SrTiO3 (R3m), +2.25% biaxial strain in the (11-20) plane | PET-OMat-S+D3(BJ) (machine-learned potential) | average volume per atom 12.4 A^3/atom [experiment: unstrained SrTiO3 (Pm-3m): volume 11.91 Å³/atom (diffraction)]
SiC (P3m1) | Vashishta (force field) | average volume per atom 10.3 A^3/atom [experiment: SiC (R3m): volume 10.33 Å³/atom (diffraction)]
Zn2Hg2S3Se (Pmm2), +0.8% uniaxial strain along [100] | SevenNet-l3i5+D3(BJ) (machine-learned potential) | average volume per atom 23.3 A^3/atom
ordered In0.875Al0.125P (P-42m) | PBE+D3(BJ) | average volume per atom 25.2 A^3/atom
GeBiSb3Te7 (P3m1), ε_biax = +0.75% in the (0001) plane | rev-vdW-DF2 | average volume per atom 32.3 A^3/atom
Al2S3 (Cc) | PET-OMat-S+D3(BJ) (machine-learned potential) | average volume per atom 20.9 A^3/atom
CdZrCSe (P3m1) | PET-OMAD-S+D3(BJ) (machine-learned potential) | average volume per atom 21.1 A^3/atom
ordered SnSe0.75S0.25 (Pm-3m) | SevenNet-0 (machine-learned potential) | average volume per atom 27.1 A^3/atom
L10 MnGa (P4/mmm) | r²SCAN+rVV10 | average volume per atom 13.4 A^3/atom
ScAlO3 (P4/mbm) | PBE | average volume per atom 9.6 A^3/atom [experiment: ScAlO3 (Pnma): volume 9.30 Å³/atom (283 K, diffraction)]
Al3PAs2 (P3m1), ε_biax = -0.5% in the (0001) plane | GFN1-xTB (tight binding) | average volume per atom 21.4 A^3/atom
BaPbF4 (P4/nmm) | rev-vdW-DF2 | average volume per atom 17.7 A^3/atom
Pb5S3Te2 (I4/mmm), -0.75% biaxial strain in the (110) plane | LDA | average volume per atom 27.8 A^3/atom
Sr2SnTiO6 (Pmm2) | r2SCAN | average volume per atom 12.8 A^3/atom
KMgSb (P4/nmm) | r2SCAN | average volume per atom 32.0 A^3/atom [experiment: volume 31.65 Å³/atom (diffraction)]
NiCdTi2O6 (R3) | PBEsol | average volume per atom 10.7 A^3/atom
TiWN2 (R-3m), P = 1.5 GPa | PBE | average volume per atom 9.9 A^3/atom
CdSiN2 (R3m), P = 16 GPa | PBE | average volume per atom 11.4 A^3/atom
WS3 (I4/mcm), P = 3 GPa | rev-vdW-DF2 | average volume per atom 20.7 A^3/atom
trigonal LiNbO3, ε_biax = -1.5% in the (0001) plane | RPBE | average volume per atom 11.2 A^3/atom [experiment: unstrained LiNbO3 (R3c): volume 10.62 Å³/atom (300 K, diffraction)]
La2Au4AgPb (R-3m), -1% biaxial strain in the (10-10) plane | PBE | average volume per atom 23.9 A^3/atom
CsRbSnF6 (P3m1) | SevenNet-l3i5 (machine-learned potential) | average volume per atom 19.5 A^3/atom
beta-CrPO4, ε_biax = +3% in the (001) plane | r2SCAN (remark: not the ground state) | average volume per atom 10.7 A^3/atom [experiment: unstrained CrPO4 (Imma): volume 11.74 Å³/atom (diffraction)]
Rh5Ga2As (Pbam), +1.5% biaxial strain in the (100) plane | MACE-MPA-0 (machine-learned potential) | average volume per atom 14.5 A^3/atom
Al7P4As3 (Cm) | PBEsol | average volume per atom 21.5 A^3/atom
RbPbI2Br (P4/mmm) | SCAN | average volume per atom 46.9 A^3/atom
Al5InN6 (C2/m) | PBEsol | average volume per atom 9.1 A^3/atom
ordered Zr0.25Ti0.75O2 (Immm), ε_biax = +2% in the (001) plane | rigid-ion Morse (force field) | average volume per atom 11.4 A^3/atom
YInGa2O6 (Cm), uniaxial strain ∥ [100]: -1.2% | PBE | average volume per atom 12.7 A^3/atom
Sr2TiTaO6 (P4/mmm) | vdW-DF-C09 | average volume per atom 12.5 A^3/atom
fcc Cu | PBE | average volume per atom 11.9 A^3/atom [experiment: volume 11.50 Å³/atom (diffraction)]
zincblende Si0.5Ge0.5 | SevenNet-0 (machine-learned potential) | average volume per atom 21.9 A^3/atom